{"compound": "ordered Sn0.5Si0.5HfO4", "space_group": "#71", "method": "hybrid DFT (HSE06)", "calculated band gap [eV]": 3.83}
{"compound": "F6In2MnZn", "space_group": "#225", "system": "+2% biaxial strain parallel to (110), zero out-of-plane strain", "method": "hybrid DFT (HSE06)", "calculated band gap [eV]": 3.81}
{"compound": "PbSe4Sn2Zn", "space_group": "#8", "method": "hybrid DFT (HSE06)", "calculated band gap [eV]": 1.33}
{"compound": "CuAlCl4", "space_group": "I-4", "method": "PBEsol0", "calculated band gap [eV]": 5.41, "experiment": "CuAlCl4 (P-42c): optical gap = 4.39 eV (powder, diffuse reflectance)"}
{"compound": "Nb3Mo2Rh", "space_group": "P4/mmm", "method": "HSEsol+SOC", "calculated band gap [eV]": 0.00}
{"compound": "Au2Nb", "space_group": "#139", "method": "BLYP", "calculated band gap [eV]": 0.00}
{"compound": "InPdSn", "space_group": "#131", "method": "hybrid DFT (HSE06)", "calculated band gap [eV]": 0.00}
{"compound": "MgMn2O7Zn4", "space_group": "#160", "system": "at the lattice parameters of MgCd2Zn4O7", "method": "DFT (PBEsol)", "calculated band gap [eV]": 0.00}